Simulation summary

[r²SCAN+rVV10] HfTaTe4 (#10): D(EF) with spin-orbit interaction = 0.45 per eV per atom
[r²SCAN+rVV10] Tl3Ce3NpS8 (#166): Np–S nearest-neighbor distance = 2.72 angstrom, Ce–S nearest-neighbor distance = 2.84 angstrom, Tl–S nearest-neighbor distance = 3.24 angstrom
[DFT (r2SCAN)] Sc2HfRu3 (#164): incompressibility = 172 GPa
[DFT (r2SCAN)] Co3NiSi4 (#146): mean Bader charge on cobalt atoms = -0.48 e, mean Bader charge on nickel atoms = -0.43 e, mean Bader charge on silicon atoms = 0.47 e
[DFT (r2SCAN)] YbNb(PO4)2 (#12): heat of formation = -2.75 eV per atom
[r²SCAN+rVV10] K2YAcTe4 (#10): n-type DOS effective mass = 0.79 m₀, Nc at 300 K = 1.8e+19 cm^-3, energy separation between the two lowest conduction bands = 0.07 eV, hole effective mass = 0.69 m₀, mh* (DOS) = 0.97 m₀, valence band effective density of states Nv at 300 K = 2.4e+19 cm^-3
[r²SCAN+U+rVV10] Pu2VCl8 (#12): avg. Bader vol. (Pu) = 19.4 Å³, avg. Bader vol. (V) = 11.7 Å³, avg. Bader vol. (Cl) = 28.0 Å³
[r²SCAN+rVV10] Ag3BrCl3 (#11): heat of formation = -0.58 eV per atom
[DFT (r2SCAN)] Ba2Ag6AuZn (#12): mean Bader charge on barium atoms = 1.34 e, mean Bader charge on silver atoms = -0.33 e, mean Bader charge on gold atoms = -0.72 e, mean Bader charge on zinc atoms = 0.05 e
[r²SCAN+rVV10] Au2GaBr6 (C2/c): Vzz at the Ga nucleus = -6.42 ×10²¹ V/m², (Vxx − Vyy)/Vzz at the Ga site = 0.97, Ga quadrupolar coupling magnitude = 26.5 MHz, highest ν_NQR(Ga) = 15.2 MHz
[DFT (r2SCAN)] Ce(AsO4)Br (C2/m): calculated minimum direct band gap = 0.63 eV
[hybrid DFT (HSE06)] Ag3CuS2 (#88): calculated minimum direct band gap = 1.96 eV, calculated Eg^SOC = 1.92 eV; vs experiment: Ag3CuS2 (I41/amd): optical gap 1.05 eV (at room temperature, by diffuse reflectance, on a powder); Ag3CuS2 (tetragonal, I41/amd): band gap 1.05 eV (298 K, direct, approximate value)